La3Sr8BaO12 in No. 123; r2SCAN meta-GGA; bulk modulus B0 102 GPa
Na2Ca(PO4)F in P21/c; r2SCAN meta-GGA; ρ_calc 2.91 g cm⁻³; E_compound − E_competing phases -4 meV atom⁻¹; E_coh per atom 5.11 eV per atom [expt.: density 2.85 g/cm³ (nacaphite)]
AlIn5Cu6O12 in No. 162; r2SCAN+U; formation enthalpy -1.55 eV per atom
Hf3Ta4Mo4Re in R3m; r2SCAN meta-GGA; formation enthalpy -0.16 eV per atom
Ga2AuIr8Ta9Ge7 in No. 119; HSE06 hybrid DFT; calculated smallest direct gap 1.66 eV
wurtzite BeTe in P63mc, carriers: electrons; a model fitted to full electron-phonon transport (PBEsol, on bands fitted to HSE06's, with spin-orbit coupling) (remark: not converged); peak directionally averaged thermoelectric power factor for electrons, predicted by a model fit to full matrix elements 33 μW/(cm K²)
AlHgSbTe in No. 160; r2SCAN meta-GGA; ρ_calc 6.17 g cm⁻³; E_compound − E_competing phases 30 meV atom⁻¹; E_coh per atom 2.47 eV per atom
PbGe2O6 in No. 162; r2SCAN meta-GGA; r2SCAN high-frequency relative permittivity 5.44
NbTi2N4(021) surface in No. 65; DFT (PBEsol); WF 5.37 eV
Bi3S4Cl in No. 11; r2SCAN, of the electrons alone, at long wavelengths; Δn 0.745; index of refraction 2.969
CuSc2N in No. 123; r2SCAN meta-GGA; volume per atom 14.2 Å³ per atom
Fe15Ta4Ti4Si9 in No. 216; r2SCAN meta-GGA; highest magnetic moment on any atom 1.37 μB; magnetic polarization J 0.03 T; abs((N_↑ − N_↓)/(N_↑ + N_↓)) at EF 7 %
Na3WSb3Te2O18 in P321, wavelength: 248, thickness: 2000, diameter: 80, bias: 5, gap: HSE06, bands: semilocal; HSE06, with r2SCAN's spin-orbit correction; calculated photodiode band gap 4.21 eV
C11b niobium disilicide in No. 139; r2SCAN meta-GGA; formation enthalpy -0.42 eV per atom [expt.: NbSi2 (P6222): formation enthalpy -32.1 kcal/mol (298 K)]
Cu2SCl in R3m, (0001) surface; r2SCAN meta-GGA; surface energy 0.15 J/m2
Ni4La7SrSe8S8 in No. 8; DFT (PBEsol); calculated electronic band gap 0.00 eV
IrLi2 in No. 191; r2SCAN meta-GGA; G 40 GPa; Young's modulus (Y) 104 GPa
Ag6Ge6Sb5AsSe18 in No. 1; r2SCAN meta-GGA; ρ_calc 5.77 g cm⁻³; E_compound − E_competing phases 44 meV atom⁻¹; E_coh per atom 3.03 eV per atom
thallium indium disulfide-II; DFT (PBEsol); volume per atom 23.4 Å³ per atom [expt.: volume 23.39 Å³/atom (diffraction)]
Ag4Pd5Sm in No. 65; r2SCAN meta-GGA; volume per atom 17.0 Å³ per atom
BeB7As7Te in No. 25; HSE06 hybrid DFT; magnetization M 0.00 μB/atom
delafossite CuLaO2 in No. 166; PBEsol, with HSE06's band energies; μ(m*_DOS/m0)^(3/2) for electrons 61 cm² V⁻¹ s⁻¹; μe ∥ c in a uniaxial crystal 21 cm² V⁻¹ s⁻¹
AlLa3O6 in No. 36; r2SCAN meta-GGA; κL along a at 300 K (BTE, r2SCAN) 2.90 W/(m·K); κph(300 K) parallel to b from the Peierls–Boltzmann equation at the r²SCAN level 2.28 W/(m·K); lattice thermal conductivity κL in the c direction at 300 K from the phonon BTE with the r2SCAN functional 4.09 W/(m·K); r2SCAN BTE mean free path Λ50 at 50% thermal conductivity accumulation at 300 K 40.4 nm; lattice contribution to the thermal conductivity at 300 K (directional average, single isotope per element, r2SCAN + BTE) 3.09 W/(m·K); four-phonon scattering fraction for heat-carrying modes at 300 K from the Boltzmann transport equation with r2SCAN 7.0 %
Mg2Ge3O8 in No. 12, temperature: 300; Boltzmann equation in PET-MAD, on a structure that the potential relaxed and DFT didn't; coherence (tunnelling) conductivity normalised to total κL at 300 K (BTE, MLIP force constants) 3.00 %; τ_4ph⁻¹/τ_tot⁻¹ for heat-carrying phonons at T = 300 K (machine-learned potential, Boltzmann equation) 2.0 %; κ-weighted median phonon MFP (MLIP, BTE, 300 K) 67.8 nm; lattice thermal conductivity κa at 300 K (Boltzmann transport, ML potential) 12.05 W/(m·K); BTE-calculated LTC along the b axis at 300 K using a machine-learning force field (MLFF) 19.69 W/(m·K); phonon thermal conductivity along the c axis at 300 K from the BTE with an ML potential 23.82 W/(m·K)
NiCo2Fe5 in No. 139; r2SCAN meta-GGA; magnetization M 2.36 μB/atom
HfLuCN in No. 160; r2SCAN meta-GGA; volume per atom 12.9 Å³ per atom
cubic SrVO3 in Pm-3m; r2SCAN meta-GGA; highest magnetic moment on any atom 0.82 μB; magnetic polarization J 0.21 T; abs((N_↑ − N_↓)/(N_↑ + N_↓)) at EF 99 %; E(lowest non-FM order) − E(FM) 4 meV per magnetic atom
Fe16Mn4Zr3Y in No. 215; r2SCAN meta-GGA; G 52 GPa; Young's modulus (Y) 137 GPa
tetragonal strontium molybdate; r2SCAN meta-GGA; volume per atom 14.6 Å³ per atom [expt.: volume 14.71 Å³/atom (diffraction)]
Ta2BeB2 in P4/mbm; r2SCAN meta-GGA; Fermi velocity (RMS average) 5.32 10⁵ m/s; Drude plasma frequency for E ∥ a 5.25 eV; plasma energy along the b direction 5.25 eV; ωp,c 4.63 eV
ilmenite cadmium metastannate, wavelength: 355, thickness: 2000, diameter: 80, bias: 5, gap: HSE06, bands: semilocal, shift: -0.7; a photodiode's simulation (drift-diffusion from r2SCAN and HSE06, with an input set by hand) (remark: with an input set by hand); photodetector bandwidth 8.38 GHz; quantum efficiency under 355 nm illumination 100 %; product of 3 dB bandwidth and QE 8.38 GHz; photocurrent density at saturation 626.5 A/cm²
pyrochlore Mn2Y2O7; r2SCAN+U; magnetization M 0.55 μB/atom [expt.: saturation moment per atom 0.4818 μB (powder, 5 K, magnetization versus field)]